We ran GGA-PBEsol on TiZrHfN$_3$ in No. 156 (+3% biaxial strain in the (0001) plane) and found that its volume is 11.2 Å³/atom.

When CoMgO$_2$ in No. 31 is calculated with MACE-MPA-0 (machine-learned potential) (remark: not the ground state), the shear modulus (Hill average) is 47.34 GPa and the Young's modulus (Hill average) is 126.5 GPa.

When PbCdNa$_2$O$_4$ in No. 119 (at 3 GPa) is calculated with GGA-PBEsol, the lattice constant a is 4.610 Å, the lattice constant c is 9.460 Å, the density is 7.098 g/cm³, the mean distance to the nearest neighbour is 2.215 Å and the mean distance from the Pb site to its 6 nearest neighbours is 2.233 Å.

We ran PET-OMat-S (machine-learned potential) on MnFe3 in Pmm2 and found that its lowest optical phonon at the zone centre (negative if imaginary) is 159.6 cm⁻¹.

When ordered W$_{0.875}$Mo$_{0.125}$ in No. 115 is calculated with GGA-PBE, the volume is 16.4 Å³/atom.

We ran PET-OMAD-S (machine-learned potential) on Ca5Cl2Br8 in P4/n (on the lattice of Sr5Cl2Br8) and found that its shear modulus (Hill average) is 8.73 GPa, its Young's modulus (Hill average) is 22.28 GPa, its elastic constant C11 is 34.16 GPa, its elastic constant C12 is 8.35 GPa, its elastic constant C13 is 7.12 GPa and its elastic constant C33 is 35.80 GPa.

When Cu2ZnGeTe4 in I-4 (+1.6% biaxial strain in the (001) plane) is calculated with MACE-MPA-0 (machine-learned potential), the energy relative to the unstrained cell is 2.215 meV/atom and the mean in-plane stress, positive in tension is 0.788 GPa.

We ran r2SCAN+rVV10 on WMoS2Se2 in P-6m2 and found that its mean electron mass is 0.59 m_e.

We ran GGA-PBE on PbAg$_2$GeO$_4$ in No. 164 (at 4 GPa) and found that its volume is 15.6 Å³/atom.

When Al$_2$Ga$_4$P$_3$As$_3$ in No. 115 is calculated with SevenNet-0 (machine-learned potential), the shear modulus (Hill average) is 31.81 GPa, the Young's modulus (Hill average) is 83.25 GPa, the elastic constant C11 is 116.7 GPa, the elastic constant C12 is 39.82 GPa, the elastic constant C13 is 57.18 GPa and the elastic constant C33 is 111.7 GPa.

When TiNbO4 in I-4m2 (-0.75% uniaxial strain along [100]) is calculated with MACE-MPA-0 (machine-learned potential), the volume is 12.5 Å³/atom.

We ran PBE+rVV10L on ordered SnSe$_{0.5}$Te$_{0.5}$ in No. 38 (+3% biaxial strain in the (001) plane, other dimensions held) and found that its energy relative to the unstrained cell is 18.09 meV/atom and its mean in-plane stress, positive in tension is 3.064 GPa.

We ran GGA-PBE on ordered Sc$_{0.5}$In$_{0.5}$N in No. 166 (-2% biaxial strain in the (10-10) plane) (remark: without LO-TO splitting) and found that its top optical phonon is 587 cm-1.

We ran GGA-PBE on cubic LaAlO3 in Pm-3m and found that its volume is 11.1 Å³/atom. Experiment gives it a volume of 11.11 Å³/atom (diffraction).

We ran r²SCAN on NiCoRu$_2$ in No. 10 (remark: doubtful: it includes the strain energy of another functional's geometry) and found that its energy of formation is 0.22 eV/atom.

When ordered Sc$_{0.5}$Al$_{0.5}$N in No. 166 (+3% uniaxial strain along [11-20], other dimensions held) is calculated with optB88-vdW (remark: doubtful), the mean electron mass is 0.40 m_e.

When ZrVSiGe in Pmm2 is calculated with GGA-PBEsol, the lattice constant a is 3.495 Å, the lattice constant b is 3.928 Å, the lattice constant c is 4.647 Å, the density is 6.322 g/cm³, the mean distance to the nearest neighbour is 2.646 Å and the shortest distance from Ge to its first shell of neighbours is 2.642 Å.

We ran PET-MAD-S 1.6+D3(BJ) (machine-learned potential) on CdCs$_2$F$_2$Cl$_2$ in No. 123 and found that its bulk modulus is 25 GPa.

We ran rev-vdW-DF2 on MgGeO$_2$ in No. 99 and found that its calculated smallest direct gap is 2.128 eV.

When a two-dimensional crystal of SnS (+3.2% uniaxial strain along a shortest lattice vector, other dimensions held) is calculated with PET-OMat-S (machine-learned potential), the lowest optical phonon at the zone centre (negative if imaginary) is 49.99 cm⁻¹.

When Al$_2$CoIr in No. 123 (+3.6% uniaxial strain along [001]) is calculated with r²SCAN, the net moment is 0.12 μB/atom.

When Sc$_2$GeSiO$_7$ in No. 8 is calculated with HSE03, the calculated band gap is 6.14 eV.

We ran MACE-MPA-0 (machine-learned potential) on NbCrO$_4$ in No. 119 and found that its volume is 12.6 Å³/atom.

We ran PET-OMat-S (machine-learned potential) on TaNbCN in Cm (Cm order with 62% unlike pairs) and found that its volume is 11.3 Å³/atom.